Formula & Symmetry & Case & Method & Remark & Computed width of the largest electronic gap close to EF [eV] & Computed energy gap between occupied and unoccupied states [eV] & expt. \\
\hline
beta-AgGaO2 & - & substitutional Pb impurity at the Ga site (Pb(Ga)), 1 of 8 replaced & r²SCAN & - & 1.087 & 0.000 & undoped AgGaO2 (β, cristobalite structure, Pna21): band gap 2.18 eV \\
CaLu2O4 & Fd-3m & neutral vacant O site (Va(O)), supercell size: 28 atoms & r²SCAN & - & 2.491 & 1.661 & - \\
kawazulite (Bi2Te2Se) & - & substitutional As impurity at the Bi site (As(Bi)), 1 of 14 replaced & r²SCAN+D3(BJ) & - & 0.586 & 0.586 & Bi2Te2Se (R-3m): band gap 0.3 eV (n-type) \\
zinc-blende SiGe & F-43m & - & r²SCAN & - & 0.774 & 0.774 & Si0.5Ge0.5 (alloy, amorphous): optical gap 1.45 eV (film, hydrogenated a-Si,Ge:H, about 50 at.% Ge, glow discharge, Tauc plot) \\
KCuZrSe3 & Cmcm & - & HSE06 & - & 1.012 & 1.012 & band gap 0.9 eV (powder, diffuse reflectance) \\
La2OSeF2 & R-3m & - & HSE06 & - & 3.764 & 3.764 & - \\
Cd2Zn5S7 & Cm & - & EV93 & - & 2.412 & 2.412 & - \\
SrPdBi2O6 & R3 & substitutional Sb impurity at the Bi site (Sb(Bi)) (site 2 of 2), 1 of 8 replaced & r²SCAN & doubtful: the cells may differ in a second way, such as a distortion that only some of them made, so their differences needn't come from the stated change & 1.001 & 1.001 & - \\
TiSn4S5Se5 & - & 2D slab & HSE06 & - & 0.995 & 0.995 & - \\
Na7PbLi8S8 & Cm & middle impurity pair & GGA-PBEsol & - & 1.539 & 0.941 & - \\
MgMoN2 & P63/mmc & Lu substituting for Mg, 1 in 8 & HSE06 & - & 0.863 & 0.000 & - \\
PdTl2F6 & P-3m1 & - & HSE12 & - & 4.160 & 4.160 & - \\